At the DFT (PBEsol) level, MnFeCoSn (F-43m) shows a magnetic moment of 1.0 μB/atom. In the lab, it shows a saturation moment per atom of 1.025 μB (5 K, SQUID-VSM magnetometry).
At the DFT (PBEsol) level, FePt2Ni (P4/mmm) (at 4.5 GPa) shows a magnetic moment of 1.2 μB/atom.
At the WC level, HfCo2 (Fd-3m) (remark: doubtful) shows a magnetic moment of 0.0 μB/atom.
According to DFT (PBE), BaMnSb (Pnma) has a magnetic moment of 1.3 μB/atom.
According to DFT (PBE), La2RuAlO6 (P4/mmm) (external pressure of 4 GPa) (remark: doubtful) has a magnetic moment of 0.1 μB/atom.
According to DFT (PBE), L12 Fe3Ge has a magnetic moment of 1.6 μB/atom. In the lab, it shows a saturation moment per atom of 1.65 μB (cubic L1_2 (ε1), 0 K).
According to DFT (PBEsol), Ru3O4 (I41/amd) (on the lattice of Fe3O4) has a magnetic moment of 0.1 μB/atom.
According to PBE+U, ordered Ba0.25Ca0.75MnF4 (Cm) has a magnetic moment of 0.0 μB/atom.
According to DFT (PBE), Co3ZnF8 (P2/m) (-1.5% uniaxial deformation along [010]) has a magnetic moment of 0.8 μB/atom.
At the DFT (PBE) level, NiCu2Be (P4/mmm) (lattice fixed to that of NiCu2Zn) shows a magnetic moment of 0.0 μB/atom.
According to BLYP, ordered CoPtSi0.5Ge0.5 (Pm) has a magnetic moment of 0.2 μB/atom.
At the rSCAN level, V2O2Se (I41md) (external pressure of 3 GPa) shows a magnetic moment of 0.6 μB/atom.
At the DFT (PBE) level, SrTi2ZrO6 (R32) shows a magnetic moment of 0.2 μB/atom.
According to DFT (PBE), CdMnTe2 (Cm) (+3.6% uniaxial strain along [010]) has a magnetic moment of 0.0 μB/atom.
At the PBE+U level, GdFeCo3B (P6/mmm) shows a magnetic moment of 0.4 μB/atom.
According to DFT (PBEsol), MnIrGa2 (P4/mmm) (+1% uniaxial strain along [100], other dimensions held) has a magnetic moment of 0.6 μB/atom.